CaSn$_{2}$Te$_{3}$ [No. 71]; MACE-MPA-0 (machine-learned potential) (remark: without LO-TO splitting); top optical phonon: 145 cm-1
CsAuO [I4/mmm]; r2SCAN; volume: 27.0 Å³/atom; vs experiment: volume = 26.54 Å³/atom (diffraction)
CaMnTeSO8 [P3m1], on the lattice of CaMgTeSO8; r2SCAN; mean distance to the nearest neighbour: 1.737 Å; mean distance from the Mn site to its 6 nearest neighbours: 2.114 Å
Y$_{2}$Mg$_{3}$Si$_{2}$ [No. 12]; PET-OMat-S (machine-learned potential); volume: 22.0 Å³/atom
Ti$_{3}$Cu$_{7}$ [No. 12]; MACE-MPA-0 (machine-learned potential); lowest optical phonon at the zone centre (negative if imaginary): 27.88 cm⁻¹
Ti$_{4}$InAs$_{3}$ [No. 194]; PET-OMat-S (machine-learned potential); volume: 18.6 Å³/atom
Cs$_{2}$TlBr$_{3}$ [No. 71]; mBEEF; mean electron mass: 0.76 m_e
CsKMoOF$_{5}$ [No. 44], biaxial ε$_{∥}$ = -1%, (010) plane; HSE06; longest distance from Cs to its first shell of neighbours: 3.316 Å; strain normal to the (010) plane: 0.651 %